Computed values

DFT (PBEsol) run on MnCu₇As₄ (space group Amm2) (remark: doubtful: it includes the strain energy of another functional's geometry) finished: formation energy = 0.01 eV per atom
PET-OMAD-S (machine-learned potential) run on TaNb2N3 (space group P-3m1) finished: formation energy = -1.16 eV per atom
r2SCAN meta-GGA run on WSiC₂ (space group P3m1) finished: volume = 11.5 Å³ per atom
SevenNet-l3i5 (machine-learned potential) run on Cu2AuSn (space group Fm-3m) finished: lowest optical phonon at the zone centre (negative if imaginary) = 70.25 cm⁻¹
DFT-LDA run on MgCdHgTe₃ (space group P3m1) finished: elastic Debye temperature = 152.9 K
DFT (PBEsol) run on zirconium disilicide (space group Fddd), +3% biaxial strain in the (001) plane finished: longest distance from Zr to its first shell of neighbours = 3.051 Å, strain normal to the (001) plane = -1.071 %
DFT (PBE) run on CuAg₂TeS₃Br (space group Cm) finished: mean electron effective mass = 0.26 electron masses
SevenNet-0 (machine-learned potential) run on HfTaMoSi₆ (space group P2), +3.6% biaxial strain in the (100) plane finished: energy relative to the unstrained cell = 26.99 meV/atom, mean in-plane stress, positive in tension = 7.658 GPa
DFT (PBEsol) run on Pb₂SnS₃ (space group P3̄m1) (remark: doubtful) finished: elastic constant C44 = 52.32 GPa, Poisson's ratio (Hill average) = 0.266, longitudinal speed of sound in a polycrystal = 3.887 km/s, transverse speed of sound in a polycrystal = 2.194 km/s, elastic Debye temperature = 248.6 K
PBE+D3(BJ) run on indium(II) telluride (space group P6₃/mmc) finished: calculated band gap = 0.00 eV [experiment: InTe (tetragonal TlSe-type, I4/mcm): band gap = 0.4 eV (77 K, scanning tunnelling spectroscopy)]
SevenNet-0 (machine-learned potential) run on InGa₃AlAs₅ (space group Imm2) finished: formation energy = -0.35 eV per atom
DFT (PBE) run on O'3-sodium nickel dioxide (space group C2/m) (remark: not the ground state) finished: highest zone-centre vibration of the computed cell = 559.3 cm⁻¹, largest spin moment on one atom = 0.677 μB [experiment: ordered moment = 1 μB (monoclinic Jahn-Teller distorted layered structure, powder, for Ni, neutron diffraction)]
PET-OMat-S (machine-learned potential) run on BaCrSb₂ (space group I4/mmm) finished: lowest optical phonon at the zone centre (negative if imaginary) = -103.8 cm⁻¹
WC run on MnP-type platinum monosilicide, -2% biaxial strain in the (001) plane finished: density of states within about 0.2 eV of the Fermi level = 0.246 states/eV per atom
r2SCAN meta-GGA run on SnZrS₂Se₂, isolated sheet (remark: doubtful: the gap is so narrow that the bands may be crossed or inverted) finished: calculated smallest direct gap = 0.482 eV
HSEsol run on Ba₃HfO₅ (space group I4/mcm) finished: calculated smallest direct gap = 3.835 eV
PBE+D3(BJ) run on KYInTaO₆ (space group P4mm), on the lattice of KYBiTaO6 finished: hole mass (harmonic mean over directions) = 1.808 m_e
DFT (PBEsol) run on Pt₈GeSi₇ (space group Pm) finished: density of states within about 0.4 eV of the Fermi level = 0.245 states/eV per atom
SevenNet-0 (machine-learned potential) run on Nb2S5 (space group I4/mmm) finished: shear modulus (Hill average) = 20.24 GPa, Young's modulus (Hill average) = 55.20 GPa, elastic constant C11 = 118.9 GPa, elastic constant C12 = 81.06 GPa, elastic constant C13 = 52.18 GPa, elastic constant C33 = 62.46 GPa
AM05 run on Ba₂YTaF₁₂ (space group C222) (remark: doubtful) finished: hole mass (harmonic mean over directions) = 5.914 m_e
REBO (force field) run on moly disulfide, isolated sheet, -1.6% biaxial strain in its plane finished: lowest optical phonon at the zone centre (negative if imaginary) = 282.5 cm⁻¹
PET-OMat-S (machine-learned potential) run on Pb₅SSe₂Te₂ (space group R3m), -1.2% biaxial strain in the (0001) plane finished: volume = 31.1 Å³ per atom
PBE+D3(BJ) run on CuInI4 (space group R-3m), -3% biaxial strain in the (0001) plane finished: volume = 30.5 Å³ per atom
rSCAN run on Pt₃SSe₂Te₃, isolated sheet (remark: doubtful: it includes the strain energy of another functional's geometry) finished: formation energy = -0.36 eV per atom